DFT results

Calculations on calcium magnesium nitride in No. 164 with PBEsol (remark: without LO-TO splitting) yield a highest Γ-point phonon frequency of 496 cm-1. With r2SCAN, we obtain for rock-salt lanthanum monoarsenide (remark: without LO-TO splitting) a highest Γ-point phonon frequency of 121 cm-1. With PBEsol, we obtain for lithium metatantalate in No. 182 (remark: without LO-TO splitting) a highest Γ-point phonon frequency of 860 cm-1. In the lab, Ga3P2Sb (alloy, F-43m) shows a highest zone-centre phonon of 335 cm⁻¹ (film, Raman scattering). Calculations on Ga3P2Sb in I-4m2 with PBEsol (remark: without LO-TO splitting) yield a highest Γ-point phonon frequency of 343 cm-1. With PBEsol, we obtain for Li2CuSb in No. 216 (uniaxially strained by +2% along [111]) (remark: without LO-TO splitting) a highest Γ-point phonon frequency of 366 cm-1. With PBE, we obtain for TaMo2 in I4/mmm (remark: without LO-TO splitting) a highest Γ-point phonon frequency of 268 cm-1. With PET-OMAD-S (machine-learned potential), we obtain for Pb2Si in No. 225 (remark: without LO-TO splitting) a highest Γ-point phonon frequency of 156 cm-1. In experiments on NaCoO2 (R-3m) at ambient pressure, the highest zone-centre phonon is 586 cm⁻¹ (powder, Raman scattering). Calculations on O3-NaCoO2 in R-3m (at 2.5 GPa) with PBEsol (remark: without LO-TO splitting) yield a highest Γ-point phonon frequency of 586 cm-1. With PET-OMAD-S (machine-learned potential), we obtain for calcite LuBO3 in R-3c (remark: without LO-TO splitting) a highest Γ-point phonon frequency of 1193 cm-1. Calculations on TaMo3 in Cmmm with PBEsol (remark: without LO-TO splitting) yield a highest Γ-point phonon frequency of 259 cm-1. Calculations on RuNiSi2 in No. 123 with PBEsol (remark: without LO-TO splitting) yield a highest Γ-point phonon frequency of 448 cm-1. With PBEsol, we obtain for antifluorite disodium selenide (pressurized to 1 GPa) (remark: without LO-TO splitting) a highest Γ-point phonon frequency of 187 cm-1. Calculations on Sc2AlC2 in No. 139 with PET-OMAD-S (machine-learned potential) (remark: without LO-TO splitting) yield a highest Γ-point phonon frequency of 719 cm-1. With MACE-MPA-0 (machine-learned potential), we obtain for TiTaRu2 in No. 123 (remark: without LO-TO splitting) a highest Γ-point phonon frequency of 269 cm-1. With r2SCAN, we obtain for ZnPt in P-6m2 (remark: without LO-TO splitting) a highest Γ-point phonon frequency of 235 cm-1. With PBEsol, we obtain for MoZrTiN3 in I4mm (remark: without LO-TO splitting) a highest Γ-point phonon frequency of 616 cm-1. With SevenNet-l3i5 (machine-learned potential), we obtain for Ag2CuAl in No. 119 (remark: without LO-TO splitting) a highest Γ-point phonon frequency of 184 cm-1. Calculations on B2 RuGa in Pm-3m with r2SCAN (remark: without LO-TO splitting) yield a highest Γ-point phonon frequency of 221 cm-1. With PBEsol, we obtain for tetragonal yttrium dicarbide (remark: without LO-TO splitting) a highest Γ-point phonon frequency of 1647 cm-1. When SrWO4 (I41/a) is measured, the highest zone-centre phonon is 921 cm⁻¹ (room-temperature Raman scattering). Calculations on scheelite-type strontium tungsten oxide with PET-OMAD-S (machine-learned potential) (remark: without LO-TO splitting) yield a highest Γ-point phonon frequency of 906 cm-1. In experiments on unstrained InP (zinc blende (B3), F-43m), the highest zone-centre phonon is 306.9 cm⁻¹ (confocal micro-Raman). With LDA, we obtain for zinc-blende InP in F-43m (-2% uniaxial strain along [111]) (remark: without LO-TO splitting) a highest Γ-point phonon frequency of 316 cm-1. Calculations on LiPdAl2 in Fm-3m with PBEsol (remark: without LO-TO splitting) yield a highest Γ-point phonon frequency of 434 cm-1. With PBE, we obtain for CoAl3 in No. 123 (remark: without LO-TO splitting) a highest Γ-point phonon frequency of 309 cm-1. Calculations on InScN2 in P-4m2 with PBEsol (remark: without LO-TO splitting) yield a highest Γ-point phonon frequency of 589 cm-1.